DFT results

Formula & Symmetry & System & Method & Remark & Volume [Å³/atom] & lab value \\
\hline
TiGaSi (titanium gallium silicide) & Cmcm, no. 63 & under an applied pressure of 12 GPa & PET-OMat-S (machine-learned potential) & - & 14 & - \\
intermetallic Mn$_3$Rh & Pm-3m, no. 221 & - & hybrid DFT (HSE06) & - & 11 & - \\
rock salt titanium carbide & - & - & PET-MAD-S 1.6 (machine-learned potential) & - & 10 & volume = 10.13 Å³/atom (diffraction) \\
BiGaO3 & Cm & - & hybrid DFT (HSE06) & - & 13 & - \\
NbCd2 & P6/mmm & - & HISS+SOC & - & 19 & - \\
Cs2AgIrCl6 & Fm-3m & - & DFT (LDA) & - & 24 & - \\
monoclinic Ba$_2$BiSbO$_6$ & - & - & vdW-DF2 & - & 17 & volume = 15.54 Å³/atom (diffraction) \\
L10 NiPd & - & - & DFT (PBEsol) & - & 13 & - \\
zinc telluride (ZnTe) & R3m, no. 160 & - & DFT (PBEsol) & - & 28 & ZnTe (F-43m): volume = 28.08 Å³/atom (diffraction) \\
intermetallic Li$_2$PtGa & F-43m, no. 216 & - & HISS & - & 14 & volume = 13.97 Å³/atom (diffraction) \\
intermetallic MgSc$_2$Cd & P4/mmm, no. 123 & - & PET-OMat-S (machine-learned potential) & - & 23 & - \\
CaInAlCl$_2$F$_4$ & C2, no. 5 & - & hybrid DFT (HSE06) & - & 21 & - \\
Mn3Pd2 & P4/mmm & - & DFT (PBEsol) & not the ground state; doubtful & 14 & - \\
intermetallic SrCaLa$_2$Pt$_8$ & C2/m, no. 12 & - & HISS & - & 23 & - \\
B$_4$AsP$_3$ & Cm, no. 8 & - & optB86b-vdW & - & 12 & - \\
Ta2NbWC2 & P3m1 & - & MS-B86bl & - & 13 & - \\
Ba3GeO & Imma & - & MACE-MPA-0 (machine-learned potential) & - & 32 & - \\
Si3C2Ge & I-4m2 & +1.5% biaxial strain in the (100) plane & PET-MAD-S 1.6 (machine-learned potential) & - & 13 & - \\
Mn$_7$S$_3$Te$_4$ & Imm2, no. 44 & - & DFT (r2SCAN) & not the ground state & 28 & - \\
Ga5As2Sb3 & Imm2 & - & GAM & - & 29 & - \\
calcium pyrotantalate (Ca$_2$Ta$_2$O$_7$) & C2/m, no. 12 & - & DFT (LDA) & - & 15 & Ca2Ta2O7 (Fd-3m): volume = 12.67 Å³/atom (diffraction) \\
CsRb$_2$K$_2$H$_5$ (cesium rubidium potassium hydride) & C2/m, no. 12 & - & DFT (PBEsol) & - & 25 & - \\
HfSe$_2$I$_2$ & C2/m, no. 12 & - & r2SCAN+D3(BJ) & - & 32 & - \\
intermetallic NbPd$_2$ & Immm, no. 71 & - & WC & - & 15 & - \\